{"formula": "Ga6PAs2Sb3", "sg": "P3m1", "xc": "PBEsol", "cell length a [Å]": 4.143, "unit-cell edge length c [Å]": 20.29}
{"formula": "two-layer pseudowollastonite (calcium metasilicate)", "case": "substitutional Se impurity at the Si site (site 1 of 2), 1 out of 6", "xc": "HSE06", "cell length a [Å]": 11.81, "length of lattice vector b [Å]": 6.691, "unit-cell edge length c [Å]": 10.89, "mean distance between the dopant and its 4 nearest neighbours [Å]": 1.802, "atomic volume change ΔΩ/Ω0 [%]": 0.726}
{"formula": "HfPt8", "sg": "I4/mmm", "experimental value": "a = 8.4, c = 3.955 Å (polycrystal, X-ray diffraction at room temperature)", "xc": "r2SCAN", "cell length a [Å]": 8.431, "unit-cell edge length c [Å]": 3.962, "calculated density [g/cm³]": 20.51, "mean NN distance [Å]": 2.785, "minimum interatomic distance [Å]": 2.774}
{"formula": "Nb2CN", "sg": "P-6m2", "case": "substitutional Cl impurity at the C site, 1 out of 8", "xc": "r2SCAN", "cell length a [Å]": 3.046, "unit-cell edge length c [Å]": 11.17, "mean distance between the dopant and its 6 nearest neighbours [Å]": 2.402, "atomic volume change ΔΩ/Ω0 [%]": 2.662}
{"formula": "La2Ni2Sn", "sg": "P4/mbm", "xc": "r2SCAN", "cell length a [Å]": 7.581, "unit-cell edge length c [Å]": 3.907}
{"formula": "Sc4Rh7Ge6", "sg": "Im-3m", "case": "Al substituting for Ge, 1 in 12", "xc": "r2SCAN", "cell length a [Å]": 8.126, "mean distance between the dopant and its 5 nearest neighbours [Å]": 2.550, "atomic volume change ΔΩ/Ω0 [%]": 0.132}
{"formula": "TaMoAs4", "sg": "Cm", "xc": "r2SCAN", "cell length a [Å]": 9.219, "length of lattice vector b [Å]": 3.383, "unit-cell edge length c [Å]": 7.753}
{"formula": "3R-copper gallium oxide", "case": "substitutional Te impurity at the Cu site, x_Te = 14.3%", "xc": "r2SCAN", "cell length a [Å]": 2.973, "unit-cell edge length c [Å]": 17.64, "mean distance between the dopant and its 2 nearest neighbours [Å]": 2.114, "atomic volume change ΔΩ/Ω0 [%]": 2.526}
{"formula": "mercury(II) cyanamide (HgCN2)", "sg": "P21/c", "case": "substitutional Zn impurity at the Hg site, x_Zn = 25%", "xc": "rVV10", "cell length a [Å]": 5.370, "length of lattice vector b [Å]": 7.039, "unit-cell edge length c [Å]": 6.678, "atomic volume change ΔΩ/Ω0 [%]": -7.087}
{"formula": "orthorhombic tungsten monoboride", "case": "substitutional Ti impurity at the W site, 1 out of 14", "xc": "r2SCAN", "cell length a [Å]": 3.168, "length of lattice vector b [Å]": 8.440, "unit-cell edge length c [Å]": 3.088, "mean distance between the dopant and its 7 nearest neighbours [Å]": 2.344, "atomic volume change ΔΩ/Ω0 [%]": -0.226}
{"formula": "YAl6", "sg": "P4/nbm", "case": "substitutional Sr impurity at the Y site, 1 out of 4", "xc": "r2SCAN", "cell length a [Å]": 5.893, "unit-cell edge length c [Å]": 7.925, "mean distance between the dopant and its 12 nearest neighbours [Å]": 3.230, "atomic volume change ΔΩ/Ω0 [%]": 1.936}
{"formula": "Co5Pt2Ni", "sg": "R3m", "case": "substitutional Cu impurity at the Co site (site 3 of 5), x_Cu = 5%", "xc": "r2SCAN", "remark": "doubtful: the k-mesh, or the interpolation on it, may be too coarse", "cell length a [Å]": 2.610, "unit-cell edge length c [Å]": 49.97}
{"formula": "SrRuO3", "sg": "I4/mcm", "case": "Hf substituting for Ru, 1 in 8", "xc": "r2SCAN", "cell length a [Å]": 5.554, "unit-cell edge length c [Å]": 7.989, "mean distance between the dopant and its 6 nearest neighbours [Å]": 2.036, "atomic volume change ΔΩ/Ω0 [%]": 1.561}
{"formula": "niobium trisulfide-I", "case": "substitutional Ta impurity at the Nb site (site 1 of 2), 1 out of 8", "xc": "r2SCAN+D3(BJ)", "cell length a [Å]": 4.979, "length of lattice vector b [Å]": 6.744, "unit-cell edge length c [Å]": 9.146, "mean distance between the dopant and its 8 nearest neighbours [Å]": 2.543, "atomic volume change ΔΩ/Ω0 [%]": -0.012}
{"formula": "ScNi6Si6", "sg": "P6/mmm", "case": "Pt substituting for Ni, 16.7% Pt", "xc": "r2SCAN", "cell length a [Å]": 4.978, "unit-cell edge length c [Å]": 7.602, "mean distance between the dopant and its 10 nearest neighbours [Å]": 2.536, "atomic volume change ΔΩ/Ω0 [%]": 5.083}
{"formula": "Ni15SiAl16", "sg": "Fm-3m", "xc": "r2SCAN", "cell length a [Å]": 11.50}
{"formula": "Sc3GeN2", "sg": "P63/mmc", "case": "substitutional As impurity at the N site, 1 out of 12", "xc": "r2SCAN", "cell length a [Å]": 3.277, "unit-cell edge length c [Å]": 18.75, "mean distance between the dopant and its 6 nearest neighbours [Å]": 2.507, "atomic volume change ΔΩ/Ω0 [%]": 3.954}
{"formula": "Hf7TiC2N2", "sg": "Pmm2", "xc": "r2SCAN", "cell length a [Å]": 3.271, "length of lattice vector b [Å]": 7.608, "unit-cell edge length c [Å]": 7.453}
{"formula": "V3Se4", "sg": "P63/m", "xc": "r2SCAN", "cell length a [Å]": 9.576, "unit-cell edge length c [Å]": 3.357, "calculated density [g/cm³]": 5.839, "mean NN distance [Å]": 2.469, "minimum interatomic distance [Å]": 2.448}
{"formula": "BaZrGeO5", "sg": "C2/c", "xc": "HSE06", "cell length a [Å]": 7.176, "length of lattice vector b [Å]": 9.568, "unit-cell edge length c [Å]": 7.644}
{"formula": "BaSn2F5I", "sg": "Pmma", "case": "substitutional O impurity at the F site (site 3 of 3), 1 out of 20", "xc": "PBEsol", "cell length a [Å]": 9.218, "length of lattice vector b [Å]": 4.193, "unit-cell edge length c [Å]": 9.177, "average distance from the impurity site to its closest neighbour [Å]": 1.927, "atomic volume change ΔΩ/Ω0 [%]": 0.133}
{"formula": "MgCd4O5", "sg": "I-4", "case": "substitutional N impurity at the O site (next to 4 Cd), 1 out of 20", "xc": "r2SCAN", "cell length a [Å]": 7.835, "unit-cell edge length c [Å]": 5.026, "mean distance between the dopant and its 4 nearest neighbours [Å]": 2.194, "atomic volume change ΔΩ/Ω0 [%]": 0.094}
{"formula": "Co2CuAl2", "sg": "I4/mmm", "xc": "PBEsol", "cell length a [Å]": 2.822, "unit-cell edge length c [Å]": 14.88}
{"formula": "beta-strontium orthosilicate", "case": "substitutional K impurity at the Sr site (8-fold site), 1 out of 8", "xc": "r2SCAN", "cell length a [Å]": 5.720, "length of lattice vector b [Å]": 7.144, "unit-cell edge length c [Å]": 11.14, "mean distance between the dopant and its 8 nearest neighbours [Å]": 2.723, "atomic volume change ΔΩ/Ω0 [%]": 2.364}
{"formula": "Mg3Gd2Ni2", "sg": "Cmmm", "xc": "PBEsol", "cell length a [Å]": 3.870, "length of lattice vector b [Å]": 20.93, "unit-cell edge length c [Å]": 3.664, "calculated density [g/cm³]": 5.647, "mean NN distance [Å]": 2.743, "minimum interatomic distance [Å]": 2.475}
{"formula": "Nb4Sn3", "sg": "I4/mmm", "case": "substitutional Al impurity at the Sn site (14-fold site), 1 out of 15", "xc": "r2SCAN", "cell length a [Å]": 3.595, "unit-cell edge length c [Å]": 21.08, "mean distance between the dopant and its 14 nearest neighbours [Å]": 3.141, "atomic volume change ΔΩ/Ω0 [%]": -0.841}
{"formula": "WAl5", "sg": "P6322", "case": "Nb substituting for Al (site 3 of 3), 1 in 30", "xc": "r2SCAN", "cell length a [Å]": 4.888, "unit-cell edge length c [Å]": 8.855, "mean distance between the dopant and its 12 nearest neighbours [Å]": 2.802, "atomic volume change ΔΩ/Ω0 [%]": 0.805}
{"formula": "Rb3As2", "sg": "C2/c", "case": "Ba substituting for Rb (10-fold site), 1 in 18", "xc": "r2SCAN", "cell length a [Å]": 9.066, "length of lattice vector b [Å]": 9.215, "unit-cell edge length c [Å]": 9.095, "mean distance between the dopant and its 10 nearest neighbours [Å]": 3.632, "atomic volume change ΔΩ/Ω0 [%]": -1.130}
{"formula": "CaNi3Al2", "sg": "P6/mmm", "xc": "r2SCAN", "cell length a [Å]": 5.249, "unit-cell edge length c [Å]": 3.743}
{"formula": "TlCu3Se2", "case": "thin film exposing the (100) face, with a thickness of about 14 Å", "xc": "PBEsol", "cell length a [Å]": 3.857, "length of lattice vector b [Å]": 8.499, "mean NN distance [Å]": 2.528, "thickness d from the bottommost to the topmost atom [Å]": 12.29}
{"formula": "Rh2CuAl3", "sg": "P4/mmm", "xc": "r2SCAN", "cell length a [Å]": 2.959, "unit-cell edge length c [Å]": 8.994, "calculated density [g/cm³]": 7.386, "mean NN distance [Å]": 2.571, "minimum interatomic distance [Å]": 2.567}
{"formula": "L12 TiPt3", "sg": "Pm-3m", "experimental value": "a = 3.898 Å (L1_2, 298 K)", "xc": "r2SCAN", "cell length a [Å]": 3.921}